Simulation summary

InTe (P-6m2) / r2SCAN+D4 / computed Eg^dir 0.765 eV; vs experiment: InTe (tetragonal TlSe-type, I4/mcm): band gap = 0.4 eV (77 K, scanning tunnelling spectroscopy)
YSc2Al2N5 (R3m) / DFT-r2SCAN / computed Eg^dir 1.698 eV
Mg4GeSiO8 (F-43m) / PBE0 / computed Eg^dir 6.598 eV
AlScYN3 (P2/c), pressurized to 15 GPa / rSCAN / computed Eg^dir 0.580 eV
h-BN (P63/mmc) / PBE0@PBE / computed Eg^dir 5.519 eV; vs experiment: BN (hexagonal (layered), P63/mmc): smallest direct gap = 6.42 eV (film, 300 K, photocurrent excitation spectroscopy)
V2NbTaO10 (Pm) / LDA+U / computed Eg^dir 2.129 eV
AlGaLa2O6 (P4/mmm) / GW (G0W0 from PBE) / computed Eg^dir 4.885 eV
ZnMgSeTe (R3m) / GLLB-SC / computed Eg^dir 2.868 eV
GaSrLiP2 (I-4m2), +2% strain along [110], no Poisson relaxation / HSE06@PBE / computed Eg^dir 1.540 eV
MgSiCSe (R3m) / DFT-PBEsol / computed Eg^dir 0.245 eV
GaScYN3 (Cmmm), keeping the YScInN3 lattice / DFT-PBE / computed Eg^dir 0.703 eV
WMo3Se8 (Imm2), (010) plane strained biaxially by +3.6% / DFT (LDA) / computed Eg^dir 0.930 eV